With DFT-PBE, we obtain for Hf2RuNi in P4/mmm a cell volume per atom of 16.6 Å³/atom.

Calculations on the (111) germanium-I surface (13.1 Å film, hydrogen-capped) with PBE+D3(BJ) yield an electron affinity (EA) of 4.05 eV.

Calculations on pyrite-type osmium disulfide in Pa-3 with DFT-PBE yield a length of lattice vector a of 5.656 Å. Measurements on it find a = 5.619 Å (cubic).

With DFT-r2SCAN, we obtain for the (110) RuCoNiAl surface in F-43m (6.1 Å film) a density of states within about 0.2 eV of the Fermi energy of 0.752 states/eV per atom, a spin polarization near EF of -45.18 % and a highest spin magnetic moment among all atomic sites of 1.760 μ_B.

With rev-vdW-DF2, we obtain for MgPb2 in P-6m2 a density of states within about 0.4 eV of the Fermi energy of 0.492 states/eV per atom.

With DFT-r2SCAN, we obtain for LaTh3Zn2 in Fmm2 a cell volume per atom of 27.2 Å³/atom.

With DFT-PBEsol, we obtain for MnVC2 in P-6m2 a length of lattice vector a of 2.683 Å and a length of lattice vector c of 5.280 Å.

Calculations on the (10-10) ScAuGe surface in P63mc (11.2 Å film) with DFT-r2SCAN (remark: doubtful: it includes the strain energy of another functional's geometry) yield an E_surf of 1.54 J/m^2.

Calculations on the (110) CsCl-type TiZn surface (13.1 Å film) with DFT-PBE (remark: doubtful: it includes the strain energy of another functional's geometry) yield an E_surf of 2.11 J/m^2.

With DFT-PBEsol, we obtain for Mg2Sc2InGaC4 in I-42m (remark: doubtful: the cell and its end members may not have kept one structure) an excess enthalpy over a mechanical mixture of P-4m2 MgScInC2 and P-4m2 MgScGaC2 of 5.404 meV atom⁻¹.

Calculations on the (111) surface of L12 LaSn3 in Pm-3m (10.9 Å film) with PW91 (remark: doubtful: it includes the strain energy of another functional's geometry) yield an E_surf of 0.46 J/m^2.

With optB86b-vdW, we obtain for CoAgCu in P3m1 (remark: not the ground state; doubtful: it includes the strain energy of another functional's geometry) a formation energy per atom of 0.29 eV/atom.

Calculations on the (100) surface of Hf2Mo2CN in Cmmm (13.9 Å film) with PET-OMat-S (machine-learned potential) yield an E_surf of 1.72 J/m^2.

With SCAN, we obtain for a sheet of W3Se4S2 an electron affinity (EA) of 3.70 eV.

Calculations on RbHInBP2O9 in P-1 with PBEsol+D3(BJ) yield a cell volume per atom of 12.0 Å³/atom.

With r2SCAN+rVV10, we obtain for Sn2Ge5Si in R3m a density of states within about 0.4 eV of the Fermi energy of 0.061 states/eV per atom.

Calculations on LiNbO3-type magnesium metasilicate with SevenNet-l3i5+D3(BJ) (machine-learned potential) yield a frequency of the lowest Γ-point optical mode (negative values denote imaginary frequencies) of 258.6 1/cm.

Calculations on As substituting for P in ZrRuP in Pnma (1 in 8) with PET-MAD-S 1.6 (machine-learned potential) yield an energy of substitution of 0.79 eV.

Calculations on the (10-10) Ga3PAs2 surface in P63mc (10.2 Å film) with HSE06@PBE yield a computed Eg of 1.70 eV.

With DFT (LDA), we obtain for the (001) surface of FeCo2 in I4/mmm (5.3 Å film) a workfunction of 4.45 eV.

With DFT-r2SCAN, we obtain for the (100) surface of YMnAl in P4/nmm (8.4 Å film) a density of states within about 0.2 eV of the Fermi energy of 0.788 states/eV per atom, a spin polarization near EF of -18.55 % and a highest spin magnetic moment among all atomic sites of 3.135 μ_B.

With DFT-PBEsol, we obtain for thortveitite-type indium germanate in C2/m a cell volume per atom of 13.1 Å³/atom. In the lab, it shows a volume of 12.73 Å³/atom (300 K, diffraction).

Calculations on a neutral Zr-site vacancy in reidite (zirconium silicate) in I41/a (24-atom cell, from the pure elements) with LAK (remark: doubtful: it includes the strain energy of another functional's geometry) yield an E_form of 18.12 eV.

With PBEsol+U, we obtain for the (001) surface of NaMnF4 in P21/c (8.4 Å film) a highest spin magnetic moment among all atomic sites of 3.791 μ_B.

Calculations on Sc4AlN5 in I4/m with PET-OMAD-S (machine-learned potential) yield a bulk modulus K of 209 GPa.

With DFT-r2SCAN, we obtain for the (11-20) InGaNAs surface in P3m1 (7.5 Å film) an ionization energy of 5.28 eV.

With DFT (LDA), we obtain for As substituting for S in a sheet of TlGaSSe (11.1% As) (remark: doubtful) a workfunction of 5.58 eV.

With DFT-r2SCAN, we obtain for Ge3Si3N8 in Imm2 a length of lattice vector a of 5.626 Å, a unit cell dimension b of 5.650 Å and a length of lattice vector c of 7.978 Å.

Calculations on a 2D form of Bi2SSe2 in R-3m (1 layer) with HSE06@PBE yield an electron affinity (EA) of 4.80 eV.

With PBE+D3, we obtain for a 2D form of AuBr (gold(I) bromide) in P42/ncm (3 layers) an electron affinity (EA) of 3.28 eV.

Calculations on Mo4STe7 in Pm with PBE+D3(BJ) yield a length of lattice vector a of 6.222 Å, a unit cell dimension b of 3.407 Å, a length of lattice vector c of 13.18 Å, a density of 7.790 g cm⁻³, a mean distance to the closest neighbouring atom of 2.663 Å and a cell angle beta (conventional cell) of 92.81 °.

With rSCAN, we obtain for the (100) GaAl2PAs2 surface in I-4m2 (8.0 Å film) an electron affinity (EA) of 4.20 eV.